Simulation summary

At the HSE level, TbCrSe3 (space group No. 62) (remark: 4f levels left out) shows a calculated least direct gap of 0.67 eV.

At the r²SCAN level, CaMgIn4Sn2 (space group P4/mmm) shows a density of 6.21 g/cm³, an energy above competing phases of 65 meV/atom, a cohesive energy of 2.70 eV/atom and a states at Fermi level of 0.41 per eV per atom.

According to r²SCAN, LiRh2In (space group Fm-3m) has a magnetic moment of 0.0 μB per atom.

At the GW (G0W0 from r2SCAN) level, K4MgZnO4 (space group No. 55) (start: r²SCAN) shows a calculated band gap of 4.9 eV.

According to r²SCAN, La2ScIn (space group No. 123) has an energy above competing phases of 66 meV/atom and a states at Fermi level of 0.93 per eV per atom.

According to r²SCAN, ordered LiMg0.5Cd0.5 (space group No. 225) has a resistivity at 300 K of a square wire 8 nm wide in r2SCAN of 17.4 μΩ cm.

According to r²SCAN, SrMg2Pd2 (space group No. 139) has a volume of 22 Å³ per atom.

At the r2SCAN+rVV10 level, LiAlGeO4 (space group P6422) shows a volume of 14 Å³ per atom. When LiAlGeO4 (R-3) is measured, the volume is 11.98 Å³/atom (diffraction).